Computed values

Cu2TeBr6 (R-3), +2.4% uniaxial strain along [1-100], other dimensions held / rVV10 / energy relative to the unstrained cell 1.903 meV/atom / uniaxial stress, positive in tension 0.845 GPa
ordered Sn0.5Ge0.5 (Imm2, no. 44) / LC-ωPBE / theoretical band gap 4.05 eV
Cu2CdSiS4 (I-42m) / r2SCAN / volume 19.1 Å³/atom [experiment: Cu2CdSiS4 (Pmn21): volume 19.24 Å³/atom (diffraction)]
Cu2Ga2STe3 (C2, no. 5) / N12 (remark: without LO-TO splitting) / highest zone-center phonon 298 cm-1
LaCoAl5 (P4/mmm) / PET-OMat-S (machine-learned potential) (remark: without LO-TO splitting) / highest zone-center phonon 365 cm-1
Cd2Be4S5Se (R3m) / PBEsol / static dielectric constant 8.8
In4GaAsSb4 (R3m, no. 160), at 6 GPa / PBEsol (remark: without LO-TO splitting) / highest zone-center phonon 234 cm-1
Zn2GeTe4 (I-42m) / B3PW91 / theoretical band gap 1.73 eV
Mg2Zn2SnWO8 (C2/m, no. 12) / r2SCAN / mean distance from the W site to its 6 nearest neighbours 2.030 Å
In3BNSb3 (R3m, no. 160) / r2SCAN / volume 25.2 Å³/atom
Mg3Ca (Fm-3m, no. 225) / HISS / theoretical band gap 0.00 eV
B19 MoIr, -2% uniaxial strain along [001] / MVS / density of states within about 0.2 eV of the Fermi level 0.634 states/eV per atom / mean Fermi velocity 6.208 10⁵ m/s
BaTl2S2Se2 (Cccm, no. 66) / AM05 / hole mass (harmonic mean over directions) 0.655 m_e
KAlSiO4 (I-4, no. 82), +2.4% biaxial strain in the (110) plane / PBEsol / energy relative to the unstrained cell 5.537 meV/atom / mean in-plane stress, positive in tension 2.357 GPa
MnNi3Ga2 (P-3m1) / r2SCAN (remark: without LO-TO splitting) / highest zone-center phonon 265 cm-1
RuGe2 (Pnnm, no. 58) / r2SCAN+rVV10 / formation energy -0.05 eV/atom
CaPb4Se3S2 (Cm, no. 8) / LDA / theoretical smallest direct gap 0.967 eV
Ag2SiS3 (Cc, no. 9) / r2SCAN+D3(BJ)-ATM / electron effective mass 0.23 m_e
Ta2W3 (R-3m) / EAM (force field) / volume 16.6 Å³/atom
RuB (P63/mmc) / PBEsol / bulk modulus 330 GPa [experiment: RuB (P-6m2): bulk modulus 261 GPa (powder)]
LiYCl4 (C2/m, no. 12) / PET-MAD-S 1.6+D3(BJ) (machine-learned potential) / lowest optical phonon at the zone centre (negative if imaginary) 69.66 cm⁻¹
CaSnO3 (R-3, no. 148) / PBEsol / lowest optical phonon at the zone centre (negative if imaginary) 151.3 cm⁻¹ / mean electronic relative permittivity 3.924 / long-wavelength refractive index (mean over directions) 1.981
Al2Ga2As3Sb (Amm2, no. 38) / PET-OMat-S+D3(BJ) (machine-learned potential) / formation energy -0.25 eV/atom
WMoIrAl (Pmmm) / r2SCAN / volume 14.8 Å³/atom
Al2S2Se (Imm2, no. 44) / PBEsol (remark: doubtful) / mean electronic relative permittivity 5.543 / long-wavelength refractive index (mean over directions) 2.354
SrCaIr4Ge4 (Cmmm, no. 65), +1% biaxial strain in the (001) plane / SCAN / density of states within about 0.2 eV of the Fermi level 0.245 states/eV per atom / energy relative to the unstrained cell 2.795 meV/atom / mean in-plane stress, positive in tension 2.458 GPa
In2BiSbS2 (Cm, no. 8) / HSE06+D3(BJ) / formation energy -0.42 eV/atom
half-Heusler ScPdBi (F-43m) / PBEsol (remark: without LO-TO splitting) / highest zone-center phonon 197 cm-1
MnGaGe (P4/nmm, no. 129), -2.4% uniaxial strain along [100], other dimensions held / r2SCAN (remark: doubtful) / energy relative to the unstrained cell 2.296 meV/atom
GdTeCl (P4/nmm) / PBEsol (remark: doubtful: the gap is so narrow that the bands may be inverted) / electron effective mass 0.62 m_e
Na2CuAsS4 (I-42m, no. 121) / PBEsol / lowest optical phonon at the zone centre (negative if imaginary) 72.86 cm⁻¹
Sb3AlP3As (Amm2, no. 38) / HSE06 (remark: doubtful: it includes the strain energy of another functional's geometry) / formation energy 0.07 eV/atom